| Formula | Space group | Case | Functional | Remark | Calculated smallest direct gap [eV] | experimental value |
|---|---|---|---|---|---|---|
| tetragonal Ag2K2SeTe | P4mm | +2.4% uniaxial strain along [001] | HSE06@PBE | - | 1.358 | - |
| luzonite Ga3AlAs4 | - | - | HSE06 | - | 1.171 | Ga0.75Al0.25As (alloy, F-43m): band gap 1.81 eV (film, 300 K, direct, reflectivity) |
| Cs2SiF6 | Fm-3m | at 10 GPa | HSE06@PBE | - | 10.54 | - |
| t-tellurium | - | - | optB88-vdW | - | 0.209 | band gap 0.33 eV (hexagonal) |
| orthorhombic MoBi2O6 | Cmce | - | revPBE | - | 0.397 | - |
| PbZnS2 | P-6m2 | at 1.5 GPa | PBE0@PBE | - | 2.341 | - |
| stannite-type copper zinc tin selenide | - | +1.6% biaxial strain in the (001) plane, other dimensions held | HSE06 | - | 0.511 | unstrained Cu2ZnSnSe4 (tetragonal (kesterite or stannite), I-4): band gap 0.95 eV (300 K, spectroscopic ellipsometry) |
| orthorhombic thallium lead triiodide | Cmcm | - | HSE06@PBE | - | 2.782 | band gap 2.3 eV |
| GeSi2N4 | R3m | at 7.5 GPa | GFN1-xTB (tight binding) | - | 3.231 | - |
| rhombohedral ScGaO3 | R32 | - | WC | - | 3.896 | - |
| monoclinic Ga2PAs | Cm | +1.5% biaxial strain in the (001) plane | HSE06@PBE | - | 1.353 | GaP0.5As0.5 (alloy, F-43m): smallest direct gap 2.04 eV (polycrystal, 1e+17 carriers per cm³, 300 K, electroreflectance) |
| CdSnO3 | Pnma | - | r2SCAN | - | 1.575 | band gap 3.0 eV (powder) |
| tetragonal BiCd2Ba2AsF2 | P4mm | +1% biaxial strain in the (001) plane | r2SCAN | - | 0.713 | - |
| RbAuSe | Cmcm | +1.5% shear strain between [001] and [010] | GW (G0W0 from PBE) | doubtful: the result may have an error that comes from the set-up or the analysis | 2.478 | - |
| rock-salt AgCl | Fm-3m | -2% biaxial strain in the (111) plane | PBE+D3(BJ) | - | 3.193 | unstrained AgCl (Fm-3m): smallest direct gap 5.1 eV (roughly, at an unstated temperature, from the absorption edge) |
| monoclinic SnPSe3 | C2/m | - | HSE06@PBE | - | 1.098 | SnPSe3 (Pc): band gap 2.0 eV (77 K) |
| orthorhombic Si2GeO6 | C222 | -2% biaxial strain in the (010) plane | HSE06@PBE | - | 6.736 | - |
| tetragonal tin(IV) oxide | I-42d | - | r2SCANh | - | 3.670 | SnO2 (P42/mnm): band gap 3.6 eV (bulk) |
| tetragonal TaSbO5 | I4mm | at 5 GPa | PBE | - | 1.647 | - |
| BaSrTi2O6 | Fm-3m | +1% biaxial strain in the (001) plane | r2SCAN | - | 2.157 | BaSrTi2O6 (alloy, Pm-3m): smallest direct gap 3.96 eV (film, optical transmittance) |
| trigonal AlInN2 | P3m1 | -2% biaxial strain in the (11-20) plane | HSE06@PBE | - | 2.149 | Al0.5In0.5N (alloy, wurtzite, P63mc): optical gap 2.56 eV (film, sputtered on sapphire, degenerate n-type 10^20-10^21 cm-3, Burstein-Moss shifted) |
| La2PbHfO6 | R-3 | - | HSE06@PBE | - | 3.786 | - |
| SnSeS | P1 | - | GW (G0W0 from PBE) | - | 1.508 | - |
| rhombohedral Li2Rb2AsBr | R3m | - | HSEsol | - | 0.934 | - |
| rhombohedral GaInSe2 | R3m | -2.4% biaxial strain in the (0001) plane | PBE+D3(BJ) | - | 0.832 | - |
| W4S5Se3 | P3m1 | -0.5% biaxial strain in the (0001) plane | GFN1-xTB (tight binding) | - | 1.163 | - |
| cubic thallium hexachlorostannate | Fm-3m | - | r2SCAN | - | 2.956 | - |
| SnSi5C6 | P3m1 | - | PBE0@PBE | - | 4.087 | - |
| ScAlGaN3 | P3m1 | - | GW (G0W0 from PBE) | - | 3.347 | - |
| Sb2Ge3O9 | - | two-dimensional (2D) nanosheet, +1.5% uniaxial strain in its plane, at right angles to a shortest lattice vector, other dimensions held | LDA | - | 4.071 | - |
| trigonal Al5In3N8 | P3m1 | - | LDA | - | 0.493 | - |
| monoclinic indium digermanate | - | -1.6% uniaxial strain along [100] | HSE06@PBE | - | 3.512 | unstrained In2Ge2O7 (C2/m): band gap 4.43 eV |